Simulation summary

- monoclinic C₅H₄N₂O₅Sr (P2₁/c): r²SCAN+rVV10 field gradient Vzz (Sr) -2.22 ×10²¹ V/m², field gradient's asymmetry (Sr) 0.91, quadrupole coupling size (Sr) 16.4 MHz, highest NQR line (Sr) 2.54 MHz
- Tl6MgBr8 (Fm-3m): r²SCAN+rVV10 electron density of states mass 0.31 m_e, effective density of conduction states at 300 K 4.3e+18 per cm³, distance to the next conduction band 0.39 eV, hole mass 0.75 m_e, hole density of states mass 1.7 m_e, effective density of valence states at 300 K 5.6e+19 per cm³
- Sr2IrGa7 (P-4m2): r2SCAN interband ε2 (3 eV) 14, interband ε2 (5 eV) 7.3
- cubic Mo2 V1 W1 (Fm-3m): r2SCAN absorption of a small sphere in water (400 to 700 nm) 11 μm²/μm³, absorption of a small sphere in water (700 to 1350 nm) 3.9 μm²/μm³
- ZnBr2 (I41/acd): r²SCAN+rVV10 gap slope with pressure -103 meV/GPa, calculated gap slope with log volume 1.37 eV, calculated least direct gap slope with log volume 1.37 eV, hydrostatic bulk modulus 13.3 GPa
- monoclinic As3 Hf2 Sc1 (C2/m): r2SCAN interband ε2 (0.5 eV) 44, interband ε2 (0.75 eV) 21, interband ε2 (1 eV) 15, interband ε2 (1.25 eV) 13, interband ε2 (1.5 eV) 11, interband ε2 (2 eV) 10
- rhombohedral Ga2 Ni1 O6 Sn1 (R3): r²SCAN+U largest spin moment within a sphere 1.71 μB
- orthorhombic Mg1 Rb1 Te3 Y1 (Cmcm): r²SCAN+rVV10 shear modulus 13.1 GPa, Young's modulus 32.7 GPa, Poisson ratio 0.25, density 4.56 g/cm³, hydrostatic bulk modulus 20.4 GPa, universal anisotropy index 2.7
- orthorhombic Mo1 P2 V1 (Imm2): r2SCAN states at the Fermi level per eV per atom of its element (V 3d) 1.04, states at the Fermi level per eV per atom of its element (Mo 4d) 0.67, states at the Fermi level per eV per atom of its element (P 3p) 0.11
- trigonal Mo1 O6 Ta2 (P-31m): HSE06 sizes of the largest moments within atomic spheres (Mo) 1.82 μB, sizes of the largest moments within atomic spheres (Ta) 0.18 μB
- orthorhombic Cu4 Hf1 Sc2 Si4 (Immm): r2SCAN states at the Fermi level 0.26 per eV per atom
- trigonal C2 Fe1 O6 (P-3): HSE06 sizes of the largest moments within atomic spheres (Fe) 3.96 μB
- Tl3Bi2UTe6 (C2/m): r²SCAN+rVV10 net moment 0.00 μB/atom
- tetragonal Fe1 Ni9 Sn2 (P4/mmm), Sn-119 Moessbauer spectrometry: r2SCAN isomer shift against CaSnO3 or SnO2 (Sn) 1.38 mm/s, quadrupole splitting (Sn) -0.12 mm/s, field gradient Vzz (Sn) 1.43 ×10²¹ V/m², field gradient's asymmetry (Sn) 0.00
- CrB-type ScSi (Cmcm): r2SCAN reflectance (450 nm) 44 %, reflectance (550 nm) 41 %, reflectance (633 nm) 41 %, reflectance (650 nm) 42 %
- AlB2-type TiB₂: r2SCAN elastic constant (C11) 676 GPa, elastic constant (C12) 66.8 GPa, elastic constant (C13) 106 GPa, elastic constant (C33) 463 GPa, elastic constant (C44) 266 GPa; vs experiment: C11 654.4 GPa (single crystal, 300 K), C12 56.5 GPa (single crystal, 300 K, rectangular parallelepiped resonance), C13 93 GPa (single crystal, dynamic resonance), C33 432 GPa (single crystal, dynamic resonance), C44 250 GPa (single crystal)
- triclinic H10 N3 O2 P1 S1 (P-1): r²SCAN+rVV10 hole mass (at 6° from a) 3.3 m_e, hole mass (at 21° from [111]) 6.4 m_e, hole mass (at 16° from [01−1]) 22 m_e
- rhombohedral Ge3 Ir2 Ni1 (R-3c): r2SCAN electrons per atom (filled shells, Ni 3d) 8.9, band centre from the Fermi level (filled shells, Ni 3d) -1.99 eV, electrons per atom (filled shells, Ir 5d) 8.1, band centre from the Fermi level (filled shells, Ir 5d) -3.29 eV, electrons per atom (filled shells, Ge 4s) 1.5, band centre from the Fermi level (filled shells, Ge 4s) -9.25 eV
- rhombohedral Ba1 Ir1 Rh1 Zn1 (R3m): r2SCAN mean Bader charge (Ba) 1.29 e, mean Bader charge (Rh) -0.54 e, mean Bader charge (Ir) -0.91 e, mean Bader charge (Zn) 0.15 e
- trigonal As2 O8 Sr1 Ti1 (P-3): r²SCAN shifted to the HSE06 gap refractive index at long wavelengths 1.87, electronic permittivity 3.51, refractive index at 589 nm 1.91, birefringence at long wavelengths 0.021, birefringence at 589 nm 0.021, Abbe number 29
- triclinic Al2 Ca1 O6 Si1 (P1): r2SCAN shear modulus 84.4 GPa, Young's modulus 212 GPa, Poisson ratio 0.26, density 3.44 g/cm³, hydrostatic bulk modulus 142 GPa, universal anisotropy index 0.37; vs experiment: Al2 Ca1 O6 Si1 (phase not stated): density 3.438 g/cm³ (298 K)
- aeschynite-type CaTa₂O₆: r²SCAN shifted to the HSE06 gap refractive index at long wavelengths 2.07, electronic permittivity 4.30, refractive index at 589 nm 2.12, birefringence at long wavelengths 0.080, birefringence at 589 nm 0.094, Abbe number 32
- triclinic C₁₃H₁₃NO₂S (P-1): r²SCAN+rVV10 mean Bader basin volume (C) 9.1 Å³, mean Bader basin volume (H) 6.6 Å³, mean Bader basin volume (O) 15.5 Å³, mean Bader basin volume (N) 10.8 Å³, mean Bader basin volume (S) 27.5 Å³
- monoclinic Nb2 Pd1 S2 Se4 (C2/m): r²SCAN+rVV10 nearest neighbours (Pd–Se) 2.45 Å, nearest neighbours (Nb–S) 2.50 Å